We ran r2SCAN, from the elastic constants on PaCoGe (F-43m) and found that its vL (polycrystal) is 4.66 km s⁻¹, its polycrystalline transverse sound velocity is 2.35 km s⁻¹ and its Debye temperature (TD) derived from the elastic tensor is 287 K.

When FePd3H4 (Pm-3m) is calculated with r2SCAN, the cell volume per atom is 8.4 Å^3/atom.

When ScMgAu (P-62m) is calculated with r2SCAN, the shear modulus μ is 18 GPa and the E is 51 GPa.

We ran r2SCAN on Sr4NiCo2O9 (Imm2) and found that its density is 5.55 g/cm^3, its energy above the convex hull of competing phases is 31 meV/atom and its cohesion energy is 5.10 eV/atom.

When ThCu2P2 (P-3m1) is calculated with PBE, the cell volume per atom is 18.2 Å^3/atom. Experimentally, it has a volume of 18.18 Å³/atom (diffraction).

We ran r2SCAN+U on CoMnFeRuO6 (R3) and found that its formation energy per atom is -1.51 eV/atom.

We ran r2SCAN on Ba3In2O5F2 (I4/mmm) and found that its density is 6.29 g/cm^3, its energy above the convex hull of competing phases is 9 meV/atom and its cohesion energy is 5.03 eV/atom.

When Bi2MgPtO6 (P21/c) is calculated with HSE06, the calculated minimum direct band gap is 2.90 eV.